trigonal RhNaSeS in P3m1 / HSE06 / calculated band gap: 1.87 eV
BeRh2O4 in Fd-3m / r2SCAN / calculated band gap: 1.37 eV
orthorhombic PdBaO2 in Cmcm / HSE06 / calculated band gap: 2.32 eV
LaTaO4 in Pbcm / HSE06 / calculated band gap: 4.14 eV
orthorhombic Lu2CaH4O2 in Imm2 / HSE06 / calculated band gap: 3.59 eV
orthorhombic BiCl3 in Pnma / r2SCAN+D4 / calculated band gap: 2.56 eV
orthorhombic Ag3SbSe4 in Pmn21 / HSE06 / calculated band gap: 0.88 eV
hexagonal WBeN2 in P63mc / HSE06 / calculated band gap: 1.88 eV
cubic spinel Zn2GeO4 / HSE06 / calculated band gap: 3.48 eV [experiment: Zn2GeO4 (willemite, R-3): band gap = 4.6 eV]
orthorhombic In2Ba2O5 / HSE06 / calculated band gap: 2.19 eV [experiment: optical gap = 2.94 eV (at an unstated temperature, by diffuse reflectance spectroscopy, on a polycrystal)]
hexagonal OsTiB in P-62m / r2SCAN / calculated band gap: 0.00 eV
orthorhombic CaNaSb in Pnma / r2SCAN / calculated band gap: 1.67 eV
rhombohedral PbNa4Sb2 in R-3m / HSE06 / calculated band gap: 0.76 eV
Ba(N3)2 in C2/m / DD-r2SCANH with spin-orbit coupling / calculated band gap: 5.56 eV
Ba3SrTa2O9 in P63/m / HSE06 / calculated band gap: 5.70 eV
orthorhombic SnRbCsClF3 in Pnma / r2SCAN+rVV10 / calculated band gap: 2.52 eV
tetragonal BiLiOF2 in P4/nmm / HSE06 / calculated band gap: 4.96 eV
tetragonal Li2NaSb in I-4m2 / DD-RSH-CAM with spin-orbit coupling / calculated band gap: 1.18 eV
ScTaO4 in I-4m2 / r2SCAN / calculated band gap: 3.25 eV
tetragonal AlTlSe2 in I4/mcm / DD-RSH-CAM with spin-orbit coupling / calculated band gap: 0.98 eV
cubic AuCaAs in F-43m / HSE06 / calculated band gap: 0.00 eV
tetragonal Pd2RhMg2Na in P4/mmm / PBEsol / calculated band gap: 0.00 eV
NbS2Cl2 in C2/m / G0W0 with spin-orbit coupling / calculated band gap: 2.98 eV [experiment: band gap = 1.89 eV (single crystal, 298 K, indirect, optical absorption)]
HoCuSnCl6 in P3 / HSE06 (remark: 4f levels left out) / calculated band gap: 3.95 eV